DFT results

Crystal; Space group; System; Method; Result; experiment
tritin tetraoxide (Sn3O4); P21/c; tellurium at the tin position (3-fold site), 1 out of 12; HSE06; "calculated widest band gap in the vicinity of the Fermi level 1.571 eV; calculated HOMO-LUMO energy gap ΔEHL 1.571 eV"; Sn3O4 (P21/c): band gap 2.61 eV (nanostructure, diffuse reflectance)
monoclinic AlNbO4; C2/m; -; DSH; "calculated widest band gap in the vicinity of the Fermi level 6.668 eV; calculated HOMO-LUMO energy gap ΔEHL 6.668 eV"; -
alpha-silver gallate; -; lithium at the silver position, 1 out of 7; HSE06; "calculated widest band gap in the vicinity of the Fermi level 2.347 eV; calculated HOMO-LUMO energy gap ΔEHL 2.347 eV"; undoped AgGaO2 (α, delafossite, R-3m): band gap 2.38 eV
Bi2Ge3O9; P63/m; iridium at the bismuth position, 1 out of 4; M06-2X; "calculated widest band gap in the vicinity of the Fermi level 6.792 eV; calculated HOMO-LUMO energy gap ΔEHL 6.792 eV"; -
ScSb5Se3Te6; P1; neutral scandium-on-antimony antisite defect (site 2 of 5), 30-atom simulation cell; LDA; "calculated widest band gap in the vicinity of the Fermi level 0.591 eV; calculated HOMO-LUMO energy gap ΔEHL 0.591 eV"; -
beta-hafnium molybdate; C2/c; phosphorus at the oxygen position (3-fold site), 1 out of 32; OFR2; "calculated widest band gap in the vicinity of the Fermi level 0.995 eV; calculated HOMO-LUMO energy gap ΔEHL 0.995 eV"; -
Ga4In4SSe7; P1; -; r2SCAN+rVV10; "calculated widest band gap in the vicinity of the Fermi level 1.004 eV; calculated HOMO-LUMO energy gap ΔEHL 1.004 eV"; -
Mn2Li4Br7Cl; Imm2; mid pair; HSEsol; "calculated widest band gap in the vicinity of the Fermi level 4.330 eV; calculated HOMO-LUMO energy gap ΔEHL 4.330 eV; net spin magnetization integrated over the cell 20 Bohr magnetons; largest on-site spin moment 4.652 Bohr magnetons"; -
ThFe4P12; Im-3; -; TM; "calculated widest band gap in the vicinity of the Fermi level 0.615 eV; calculated HOMO-LUMO energy gap ΔEHL 0.615 eV"; -
ZrTiO4; I41md; -; HSE06; "calculated widest band gap in the vicinity of the Fermi level 3.899 eV; calculated HOMO-LUMO energy gap ΔEHL 3.899 eV"; ZrTiO4 (alloy, Pbcn): band gap 3.65 eV (diffuse reflectance at room temperature)
HfScLuO5; Cmc21; nitrogen at the oxygen position (site 2 of 5), 1 out of 20; optPBE-vdW; "calculated widest band gap in the vicinity of the Fermi level 3.689 eV; calculated HOMO-LUMO energy gap ΔEHL 0.265 eV"; -
Cu2ZnSiSe4; Pmn21; -; DD-RSH-CAM; "calculated widest band gap in the vicinity of the Fermi level 2.143 eV; calculated HOMO-LUMO energy gap ΔEHL 2.143 eV"; band gap 2.2 eV (wurtz-stannite, 300 K, indirect)